monoclinic ordered PdGe₀.₅Si₀.₅ (P2₁/m, monoclinic), uniaxially strained by +2.25% along [010] / PBE / distance from Pd to its farthest first-shell neighbor 3.114 angstrom
hexagonal LiAl (P6̄m2, hexagonal) / PBE (remark: without LO-TO splitting) / highest Γ-point phonon frequency 405 cm^-1
NbN (Fm-3m) / r2SCAN / V/N 11.0 Å^3/atom; vs measured: volume = 10.47 Å³/atom (diffraction)
monoclinic niobium oxyphosphate (Cc, monoclinic) / PBE (remark: doubtful: the cell's symmetry or starting geometry may have kept it from a lower structure) / orientationally averaged effective hole mass (harmonic average) 1.659 m0
orthorhombic MnLaSi₂ (Cmcm, orthorhombic), +2% (010) biaxial strain / r2SCAN / average DOS within approximately ±0.2 eV of the Fermi level 0.551 states/eV per atom / near-EF spin polarization -13.15 % / maximum local spin moment 3.053 μB; vs measured: unstrained MnLaSi2 (Cmcm): ordered moment = 2.07 μB (for Mn, 2 K, neutron powder diffraction)
ZrSSe, atomically thin sheet, in-plane εxx = εyy = +0.5% / optB86b-vdW (remark: doubtful) / ionization energy 6.01 eV
orthorhombic NbTa₂C₃ (Immm, orthorhombic) / PBEsol / distance from Ta to its farthest first-shell neighbor 2.223 angstrom
Rb2WCl6 (Fm-3m) / PBE / V/N 29.5 Å^3/atom; vs measured: volume = 27.42 Å³/atom (293 K, diffraction)
trigonal GeHf₃O₈ (P3, trigonal) / HSE06@PBE / calculated minimum vertical band gap 6.202 eV
monoclinic ZrCu (Cm, monoclinic) / PBEsol / V/N 16.9 Å^3/atom
MnFeBr4, sheet, +1% uniaxial strain in its plane, at right angles to a shortest lattice vector / LDA / E_vac − EF 5.57 eV
cubic ZrLu₃S₄ (Pm3̄m, cubic) / PET-OMAD-S (machine-learned potential) / V/N 18.5 Å^3/atom